Simulation summary

| formula | symmetry | case | observed | functional | remark | result |
|---|---|---|---|---|---|---|
| gadolinium titanate pyrochlore | - | N_O defect (next to 4 Gd), sublattice concentration 1/28 | - | DFT-PBEsol | - | a-axis lattice constant 10.12 angstrom; doped-site bond distance d_avg, averaged over the 4 nearest neighbours 2.184 angstrom; ΔV/V (per-atom volumes) 0.003 % |
| Ba3CaFe2O12Sr2 | P-4, #81 | - | - | DFT-PBEsol | - | highest spin moment of any atom 2.267 μB |
| F6GaIn | R-3, #148 | (11-20) facet, thickness t = 7.8 Å | - | GAM | - | E_vac − E_CBM 5.93 eV |
| HgTe5Zn4 | I-4m2, #119 | neutral Cu_i defect, periodic cell with 30 atoms | - | DFT-r2SCAN | - | largest host-atom relaxation distance 0.200 angstrom |
| AuLaSi | P-6m2, #187 | (11-20) facet, thickness t = 10.8 Å | - | DFT-HSE06 | - | work function φ 3.68 eV |
| Ca2Ge4NbPt3 | P-4m2, #115 | neutral H_i defect, supercell size: 30 atoms, reference: pure elements | - | optB88-vdW | doubtful: it includes the strain energy of another functional's geometry | formation energy 0.29 eV |
| Mg6Cd2Zn4Te3S9 | Pm | - | - | DFT-PBEsol | - | cell volume per atom 24.0 Å3/atom |
| C2HfTa | R-3m, #166 | neutral Ta_Hf defect, periodic cell with 28 atoms | - | DFT-PBEsol | - | N(E) within ~0.4 eV of EF 0.271 states/eV per atom |
| InGa3Se4 | P63mc | - | - | r²SCAN+D3(BJ) | - | computed maximum bandgap in the neighbourhood of the Fermi energy 1.177 eV; computed E_LUMO − E_HOMO 1.177 eV |
| Ca4O5Sr | C2/m, #12 | (010) facet, thickness t = 5.1 Å | - | DFT-PBEsol | - | E_vac − E_CBM 1.73 eV |
| Sc4BiSe3 | Pmmm | neutral Se interstitial, 32-atom cell | - | BEEF-vdW | - | N(E) within ~0.4 eV of EF 0.556 states/eV per atom |
| LaOTe | Cmce, #64 | - | - | DFT-PBEsol | - | N(E) within ~0.4 eV of EF 0.220 states/eV per atom |
| LaLi2NaP2 | P-3m1, #164 | (11-20) facet, thickness t = 6.4 Å | - | DFT-HSE06 | - | E_vac − E_CBM 2.70 eV |
| PdPt2Se3Te3 | P31m, #157 | - | - | r²SCAN+D3(BJ) | - | N(E) within ~0.4 eV of EF 0.315 states/eV per atom; Pt2PdTe6–Pt2PdSe6 mixing energy (P-31m endmembers as reference) 8.061 meV per atom |
| OSc6Zr2 | C2/m, #12 | - | - | DFT-PBEsol | - | min. optical phonon freq. at Γ (imag. as negative) 63.04 cm⁻¹ |
| CdS5SeZn5 | P2, #3 | - | - | DFT-HSE06 | - | computed band gap 2.80 eV |
| AsEuRbS3 | P21/c, #14 | - | a = 9.079, b = 8.367, c = 8.675 Å (single crystal, 100 K, single-crystal X-ray diffraction, on the paper's own axes) | DFT-PBEsol | - | a-axis lattice constant 9.045 angstrom; b-axis lattice constant 8.108 angstrom; cell parameter along the c axis 8.622 angstrom; cell angle beta (conventional cell) 104.0 degrees |
| Zr2CuP | Amm2 | Ag substituting for Cu, 1 in 7 | - | DFT-PBEsol | doubtful: it relaxed to a cell whose proportions differ from the given one's by over 8% | energy of substitution 1.04 eV |
| Ag3Mg | P63/mmc, #194 | (0001) facet, thickness t = 9.5 Å | - | DFT-PBEsol | doubtful | N(E) within ~0.2 eV of EF 0.345 states/eV per atom |
| Ta4MoSe10 | Cm | - | - | DFT-r2SCAN | - | N(E) within ~0.4 eV of EF 0.520 states/eV per atom |
| La2MgY | I-4m2, #119 | (100) facet, thickness t = 12.3 Å | - | DFT-PBEsol | - | surface formation energy 0.88 J/m2 |
| bismuth oxide | Pbcn, #60 | (010) facet, thickness t = 5.2 Å | - | DFT (LDA) | - | valence band maximum below the vacuum level 5.29 eV |
| C2SiTi | Pmc21, #26 | - | - | DFT-PBEsol | - | cell volume per atom 11.0 Å3/atom |
| Cd3Zn3SeTe5 | P3m1 | neutral Te vacancy (site 4 of 5), 36-atom cell, from the pure elements | - | PET-OMat-S+D3(BJ) (machine-learned potential) | - | formation energy 2.01 eV |